Computed values

- Zn2GeSiN4 (No. 4): vdW-DF-cx calculated band gap 2.88 eV
- Ga2AlN3 (No. 156): PBE calculated band gap 2.50 eV; vs lab value: Ga2AlN3 (alloy, P63mc): band gap 4.09 eV (film, photoluminescence peak)
- hexagonal La2O3: GW (G0W0 from PBE) calculated band gap 5.15 eV; vs lab value: band gap 5.9 eV
- ZrSnO4 (No. 65): GW (G0W0 from PBE) calculated band gap 3.68 eV